r²SCAN run on MgHg₄STe₄ [I4̄m2], at 4.5 GPa finished: volume = 30.4 Å³/atom
PET-MAD-S 1.6 (machine-learned potential) run on Fr2NbSeCl5 [I4mm] finished: volume = 31.8 Å³/atom
SevenNet-l3i5 (machine-learned potential) run on Al2TeSe [C2] finished: volume = 22.4 Å³/atom
r²SCAN+SOC run on niobium carbide Nb₄C₃ [C2/m] finished: volume = 12.6 Å³/atom
MACE-MPA-0 (machine-learned potential) run on TiCu₂Al intermetallic [P4mm] finished: volume = 14.0 Å³/atom; vs observed: TiCu2Al (Fm-3m): volume 13.66 Å³/atom (diffraction)
PET-MAD-S 1.6 (machine-learned potential) run on rock-salt SrTe [Fm3̄m] finished: volume = 37.4 Å³/atom
MACE-MPA-0 (machine-learned potential) run on Lu₂NO [R3̄m] finished: volume = 13.0 Å³/atom
AM05 run on Rb2NaP [P63/mmc] finished: volume = 33.9 Å³/atom
LDA run on magnesium potassium gallium sulfide Mg₂KGaS₄ [I4̄2m] finished: volume = 21.9 Å³/atom
PBEsol+D3 run on NaHS [I4/m], +2.4% biaxial strain in the (001) plane finished: volume = 16.5 Å³/atom
LDA+U run on chromium cadmium gallium fluoride CrCdGaF₆ [P312] (remark: doubtful: it relaxed to a cell whose proportions differ from the given one's by over 8%) finished: volume = 14.5 Å³/atom
PBEsol run on Sn₂As₂Te₅ [Cm] finished: volume = 29.7 Å³/atom